First-principles data

- Mn4SnSb3 [P-6m2], spins 120° spiral: DFT (LDA) maximum local spin moment 2.139 Bohr magnetons
- Cu3As2O8 [P-1], uniaxial strain ε = -2.25% along [100]: hybrid DFT (HSE06) (remark: not the ground state) maximum local spin moment 0.788 Bohr magnetons, strain energy 1.728 meV atom⁻¹, stress along the uniaxial loading direction (positive for tension) -1.950 GPa
- Ba2MnNiAs2N [P1], spins parallel: HISS maximum local spin moment 2.840 Bohr magnetons
- Mn2Cu3CoO6 [C2/m]: PBE+U maximum local spin moment 3.980 Bohr magnetons
- Cr3Rh13 [Amm2], pressure: 4 GPa: mBEEF (remark: doubtful) maximum local spin moment 2.604 Bohr magnetons
- RuAuF6 [R-3]: DFT (PBEsol) maximum local spin moment 1.846 Bohr magnetons
- Au4CoSn2S7 [C2]: PBEsol+SOC (remark: not the ground state) maximum local spin moment 2.186 Bohr magnetons, largest absolute orbital contribution to an atom's magnetic moment 0.184 Bohr magnetons
- Cu2CrGaO4 [P-3m1], up-up-down spin configuration: BLYP maximum local spin moment 2.357 Bohr magnetons, energy relative to the ferromagnetically initialized state -31.79 meV per Cr atom
- rhenium hexafluoride [P-31m]: B1WC maximum local spin moment 0.785 Bohr magnetons
- MnPdPtO6 [P-31c]: hybrid DFT (HSE06) maximum local spin moment 3.052 Bohr magnetons
- Cr4PdAlS8 [F-43m], magnetic configuration: parallel: MVS maximum local spin moment 3.071 Bohr magnetons
- CdCo3O4 [R-3m]: hybrid DFT (HSE06) maximum local spin moment 2.624 Bohr magnetons
- Sc2NiVO6 [R3]: hybrid DFT (HSE06) maximum local spin moment 1.701 Bohr magnetons
- Hf6MnAsP [P-6], magnetic moments reversed on every other (0001) plane: DFT (r2SCAN) (remark: doubtful) maximum local spin moment 1.574 Bohr magnetons
- Mn4TaNbO9 [P3c1], at the lattice parameters of Mg4TaNbO9: DFT (r2SCAN) maximum local spin moment 4.468 Bohr magnetons
- FeRh2S4 [P-1], uniaxial [001] strain of +2%, laterally clamped: hybrid DFT (HSE06) (remark: doubtful: the result may owe much to the strain of another method's geometry) maximum local spin moment 1.788 Bohr magnetons
- Y2NiO4 [I4/mmm], at the lattice parameters of La2NiO4: r2SCAN+rVV10 maximum local spin moment 1.561 Bohr magnetons
- rutile vanadium dioxide [P42/mnm], uniaxial strain ε = -0.75% along [110]: hybrid DFT (HSE06) maximum local spin moment 1.023 Bohr magnetons
- Ca2V3O8 [C2/m], +1.5% biaxial strain in (001), no Poisson relaxation: hybrid DFT (HSE06) maximum local spin moment 0.854 Bohr magnetons, strain energy 4.485 meV atom⁻¹, mean biaxial stress (tension positive) 3.852 GPa
- AgMnInTe3 [Cm], magnetic configuration: parallel: DFT (r2SCAN) maximum local spin moment 4.390 Bohr magnetons
- Na2UF6 [P321]: PBEsol+U maximum local spin moment 1.704 Bohr magnetons
- NdAs2O4Cl [P4/mmm]: sX-LDA maximum local spin moment 2.684 Bohr magnetons
- FeIr2 [P-3m1], spins parallel: DFT (r2SCAN) maximum local spin moment 3.103 Bohr magnetons
- A-site-ordered perovskite SrCu3Sn4O12: B3PW91 maximum local spin moment 0.696 Bohr magnetons
- VSn3Se5Te3 [P3m1]: HSE03 maximum local spin moment 2.001 Bohr magnetons
- Mn3WO6 [R-3], uniaxial [11-20] strain of -1.5%, laterally clamped: LDA+U+SOC (remark: not the ground state) maximum local spin moment 4.549 Bohr magnetons, largest absolute orbital contribution to an atom's magnetic moment 0.020 Bohr magnetons [measured: unstrained Mn3WO6 (Ni3TeO6-type, R3): ordered moment = 4.4 μB (for Mn, 5 K, neutron powder diffraction)]
- CsKRhF6 [P3m1], [0001]–[1-100] shear strain: +4.5%: hybrid DFT (HSE06) maximum local spin moment 0.805 Bohr magnetons
- Sr2FeAsO6 [I4/m], magnetic moments reversed on every other (001) plane: hybrid DFT (HSE06) maximum local spin moment 4.167 Bohr magnetons, median ħω of optical transitions 9.609 eV
- Cr2PdTe6 [P-31m], uniaxial strain ε = +1% along [11-20]: hybrid DFT (HSE06) maximum local spin moment 3.163 Bohr magnetons
- α-nickel molybdate, +2.4% biaxial strain parallel to (100): optB88-vdW maximum local spin moment 1.549 Bohr magnetons [measured: unstrained NiMoO4 (C2/m): ordered moment = 1.45 μB (for Ni, 1.5 K, neutron powder diffraction)]
- Rb3RhO4 [I4/mmm], on the lattice of Cs3RhO4: hybrid DFT (HSE06) maximum local spin moment 0.921 Bohr magnetons
- 2H-cuprous chromite: DFT (LDA) maximum local spin moment 2.636 Bohr magnetons [measured: CuCrO2 (R-3m): ordered moment = 2.8 μB (for Cr, give or take 0.2, the largest moment of an elliptical helix, at 5 K, by neutron diffraction, on a single crystal)]